First-principles data

CaMo2O4 (space group I41/amd) by LAK => largest atomic spin magnetic moment 2.251 Bohr magnetons
cadmium rhodium fluoride CdRhF₆ (space group R3̄, No. 148) by SCAN+rVV10 => largest atomic spin magnetic moment 0.725 Bohr magnetons
manganese palladium platinum oxide MnPd₂PtO₆ (space group Cmmm, No. 65) by HSE => largest atomic spin magnetic moment 4.447 Bohr magnetons
Cs2NaFeCl6 double perovskite (space group Fm-3m) by HSE => largest atomic spin magnetic moment 4.197 Bohr magnetons; vs measured: ordered moment = 3.4 μB (for Fe, 1.5 K, neutron powder diffraction)
Co₂P₂O₇ (space group C2/m, No. 12) by rev-vdW-DF2+U => largest atomic spin magnetic moment 2.782 Bohr magnetons
titanium vanadium bromide TiVBr₆ (space group P3̄1m, No. 162), keeping the HfVBr₆ lattice by DFT-LDA => largest atomic spin magnetic moment 2.093 Bohr magnetons
gadolinium scandium oxide GdScO₃ (space group Pnma, No. 62), uniaxial ε_[001] = -3%, ε⊥ = 0 by BEEF-vdW => largest atomic spin magnetic moment 6.759 Bohr magnetons
manganese nickel palladium sulfide MnNiPdS₆ (space group P312, No. 149) by SCAN+rVV10 (remark: not the ground state) => largest atomic spin magnetic moment 2.986 Bohr magnetons
barium cobalt germanide Ba₂CoGe (space group Cm, No. 8) by HSE (remark: doubtful) => largest atomic spin magnetic moment 2.021 Bohr magnetons
Rb2CrH5 (space group P4/mmm) by r2SCAN+rVV10 (remark: not the ground state) => largest atomic spin magnetic moment 2.350 Bohr magnetons
francium manganese bromide FrMnBr₃ (space group P6₃/mmc, No. 194) by DD-PBE0 (remark: not the ground state) => largest atomic spin magnetic moment 4.675 Bohr magnetons
calcium manganese nitride Ca₂MnN₂ (space group C2/m, No. 12) by HSE (remark: not the ground state) => largest atomic spin magnetic moment 1.929 Bohr magnetons
vanadium ruthenium tantalum oxide VRuTaO₆ (space group P4₂nm, No. 102) by r²SCAN (remark: doubtful) => largest atomic spin magnetic moment 0.894 Bohr magnetons
lanthanum manganese iron oxide La₂MnFeO₆ (space group R3̄, No. 148) by HISS => largest atomic spin magnetic moment 3.542 Bohr magnetons
cobalt platinum oxide CoPt₃O₆ (space group Cmmm, No. 65) by LDA+U (remark: not the ground state) => largest atomic spin magnetic moment 2.700 Bohr magnetons
molybdenum vanadium telluride MoVTe₄ (space group P6̄m2, No. 187) by optB88-vdW => largest atomic spin magnetic moment 0.960 Bohr magnetons
calcium manganese fluoride CaMnF₆ (space group R3̄, No. 148), [0001] axis strained uniaxially by -4.5% by r²SCAN => largest atomic spin magnetic moment 2.566 Bohr magnetons, ΔE vs. the undeformed cell 2.859 meV per atom, uniaxial stress (+ tensile, − compressive) -1.329 GPa
FeHCl₆ (space group C2/m, No. 12), at 2 gigapascals by DFT-LDA => largest atomic spin magnetic moment 2.031 Bohr magnetons
TiSTe (space group P6̄m2, No. 187), keeping the MoSTe lattice by HISS (remark: doubtful) => largest atomic spin magnetic moment 0.913 Bohr magnetons
Cs2Ni2CoS4 (space group Fmmm) by N12 => largest atomic spin magnetic moment 0.853 Bohr magnetons
nickel oxide NiO (space group R3̄m, No. 166), [11̄00] axis strained uniaxially by -3% by mBEEF => largest atomic spin magnetic moment 1.566 Bohr magnetons, ΔE vs. the undeformed cell 7.349 meV per atom, uniaxial stress (+ tensile, − compressive) -7.094 GPa; vs measured: unstrained NiO (rhombohedral, R-3m): ordered moment = 2 μB (for Ni, neutron diffraction)
intermetallic HfFeIrAl (space group F4̄3m, No. 216), keeping the HfFeIrIn lattice by GGA-PBEsol => largest atomic spin magnetic moment 0.000 Bohr magnetons
stannite-type CuMn₂InSe₄ (space group I4̄2m, No. 121), (001) biaxial strain, ε = -0.75% by r²SCAN => largest atomic spin magnetic moment 4.349 Bohr magnetons, ΔE vs. the undeformed cell 0.467 meV per atom, direction-averaged in-plane stress σip (positive for tension) -0.408 GPa
cadmium manganese sulfide Cd₂MnS₃ (space group P6₃mc, No. 186) by GGA-PBEsol (remark: not the ground state) => largest atomic spin magnetic moment 4.244 Bohr magnetons
MnGa2O4 (space group I-4) by GGA-PBEsol (remark: doubtful: two programs disagree under PBEsol) => largest atomic spin magnetic moment 4.090 Bohr magnetons; vs measured: MnGa2O4 (cubic, Fd-3m): ordered moment = 3.6 μB (for Mn, 4.2 K)
CaFe2S4 (space group I4/m) by PBEsol+SOC => largest atomic spin magnetic moment 3.080 Bohr magnetons, magnitude of the largest atomic orbital magnetic moment 0.044 Bohr magnetons
alpha-O, at 4.5 gigapascals by DFT-LDA => largest atomic spin magnetic moment 1.000 Bohr magnetons
RbFeTe2 (space group C2/c) by optB86b-vdW+U => largest atomic spin magnetic moment 3.551 Bohr magnetons
hexagonal Gd₂O₃ (space group P3̄m1, No. 164), (101̄0) biaxial strain, ε = -3.6% by optB88-vdW+U => largest atomic spin magnetic moment 6.836 Bohr magnetons
Co2CrTe4 (space group P-42m) by HISS (remark: not the ground state) => largest atomic spin magnetic moment 2.916 Bohr magnetons
CrF4 (space group P21/c) by optB86b-vdW => largest atomic spin magnetic moment 1.903 Bohr magnetons
RbCrTeS (space group Cm, No. 8) by optB86b-vdW+U => largest atomic spin magnetic moment 3.410 Bohr magnetons